TaWMo2As4 in Pmm2
functional: GGA-PBE
ρ_calc: 10.66 g/cc
mean nearest-neighbour (NN) spacing: 2.572 Å
lattice parameter a: 3.367 Å
lattice constant b: 6.785 Å
c lattice constant: 11.68 Å
As-site bond length averaged over the 6 nearest neighbours: 2.581 Å

Ba4Zr3SnO12 in P4/mmm, (001)-plane biaxial strain: -2%
functional: r²SCAN
volume: 14.3 Å³/atom

beta-antimony telluride in C2/m, at 4 GPa
functional: PBE0
calculated Eg: 0.00 eV
experiment: Sb2Te3 (R-3m) at ambient pressure: band gap 0.28 eV

Al3PAsSb in P3m1, uniaxial [11-20] strain of +2%, laterally clamped
functional: GGA-PBEsol
calculated lowest direct bandgap: 0.383 eV

Y4IrCuZn2 in R-3m
functional: GGA-PBEsol
softest optical mode frequency at q = 0 (negative if unstable): 71.31 1/cm

HfTaSi2 in R-3m, +1% strain applied along the [11-20] axis
functional: GGA-PBEsol
volume: 17.6 Å³/atom

Co2Pd in P-3m1, +1.5% uniaxial strain along [0001]
functional: GGA-PBE
net magnetic moment μ: 1.26 μB per atom

ScZnAlO4 in R3m, -2% biaxial strain in the (0001) plane
functional: MACE-MPA-0 (machine-learned potential)
softest optical mode frequency at q = 0 (negative if unstable): 105.2 1/cm

wurtzite MgO in P63mc, +1.8% shear strain between [1-100] and [0001]
functional: r2SCAN+D4
harmonic mean of the directional hole effective masses: 1.086 m_e
E_strained − E_unstrained: 0.777 meV/atom
shear component of the stress tensor: 1.187 GPa

ordered Mg0.25Zn0.75O in Cm, (001)-plane biaxial strain: +1.5%
functional: GGA-PBE
average electron effective mass: 0.20 m_e

Heusler VFe2Al, -1.5% strain applied along the [001] axis
functional: GGA-PBEsol
remark: without LO-TO splitting
maximum zone-center phonon frequency (no LO-TO splitting): 401 1/cm

In2GaAlS6 in P-6m2
functional: SevenNet-0+D3(BJ) (machine-learned potential)
volume: 20.9 Å³/atom

Ga2NP in P3m1, (0001)-plane biaxial strain: +3%
functional: GGA-PBEsol
lattice parameter a: 3.619 Å
c lattice constant: 17.07 Å
ρ_calc: 4.745 g/cc
mean nearest-neighbour (NN) spacing: 2.100 Å
shortest P–neighbor distance in the first coordination shell: 2.273 Å
first-shell P bond distance (max.): 2.369 Å

In5AlAs4N2 in Pmm2
functional: SevenNet-l3i5 (machine-learned potential)
shear modulus (VRH average): 21.05 GPa
Hill Young's modulus EH: 56.37 GPa
Poisson's ratio νH in the Hill approximation: 0.339
HV (empirical estimate): 3.179 GPa
polycrystalline longitudinal sound velocity: 3.879 km/s
aggregate shear-wave velocity VS: 1.915 km/s

MoTe2, sheet
functional: r²SCAN
E_vac − E_VBM: 5.06 eV

BaSrZrTiO6 in Pmmm
functional: r²SCAN
remark: doubtful
harmonic mean of the directional hole effective masses: 1.353 m_e

beta-K2SO4-type barium orthosilicate, at 3 GPa
functional: r2SCAN+D3(BJ)
remark: doubtful
harmonic mean of the directional hole effective masses: 2.686 m_e

ZnLaScO4 in I4mm
functional: r²SCAN
harmonic mean of the directional hole effective masses: 0.718 m_e

Cd7S2Se5 in Immm
functional: PET-MAD-S 1.6 (machine-learned potential)
softest optical mode frequency at q = 0 (negative if unstable): 36.53 1/cm

ordered Mg0.5Zn0.5O in Cm, Cm site ordering, fraction of unlike pairs = 50%
functional: PBE+D3(BJ)
remark: doubtful: it includes the strain energy of another functional's geometry
E − E(Cm order, 56% unlike pairs): 0.451 meV/atom

LaPt in Cmcm, keeping the LaAu lattice
functional: r²SCAN
average DOS within approximately ±0.2 eV of the Fermi level: 0.743 states/eV per atom
mean magnitude of the group velocity on the Fermi surface: 5.418 10⁵ m/s

cubic PbTiO3 in Pm-3m
functional: MS2
volume: 12.2 Å³/atom
experiment: PbTiO3 (P4mm): volume 12.67 Å³/atom (158 K, diffraction)

RuIrCo in P3m1, at 12 GPa
functional: GGA-PBEsol
ΔV/V0: -3.518 %

TaMoN2 in P3m1
functional: PET-OMat-S (machine-learned potential)
C44: 25.61 GPa
Poisson's ratio νH in the Hill approximation: 0.417
polycrystalline longitudinal sound velocity: 5.428 km/s
aggregate shear-wave velocity VS: 2.044 km/s
Debye temperature from elastic constants: 297.0 K

ordered Hf0.75Zr0.25O2 in Pmm2, -1% strain applied along the [001] axis
functional: LDA
lattice parameter a: 3.541 Å
lattice constant b: 7.080 Å
c lattice constant: 5.034 Å
ρ_calc: 9.931 g/cc
mean nearest-neighbour (NN) spacing: 2.059 Å
shortest Zr–neighbor distance in the first coordination shell: 2.071 Å

cubic perovskite cesium cadmium chloride
functional: PET-OMAD-S (machine-learned potential)
shear modulus (VRH average): 16.30 GPa
Hill Young's modulus EH: 42.03 GPa
C11: 63.18 GPa
C12: 18.31 GPa
C44: 13.13 GPa
Poisson's ratio νH in the Hill approximation: 0.289

MoAs (molybdenum monoarsenide) in I41md, keeping the NbAs lattice
functional: MACE-MPA-0 (machine-learned potential)
incompressibility: 80 GPa

AlAsO4 (aluminum arsenate) in I-4
functional: HSE06@PBE
calculated Eg: 6.38 eV

wurtzite aluminum antimonide
functional: PW91
calculated Eg: 0.94 eV
experiment: AlSb (F-43m): band gap 1.58 eV (indirect)

ordered SnSe1.5Te0.5, 2D sheet
functional: PET-OMAD-S (machine-learned potential)
E_f: -0.26 eV atom⁻¹

BaSrFeH6 in F-43m, on the lattice of BaCaFeH6
functional: GGA-PBEsol
mean nearest-neighbour (NN) spacing: 1.834 Å
Sr-site bond length averaged over the 12 nearest neighbours: 2.642 Å

ordered Ge0.25Si0.75O2 in Cmmm, (001)-plane biaxial strain: +1%
functional: GW (G0W0 from PBE)
calculated lowest direct bandgap: 6.477 eV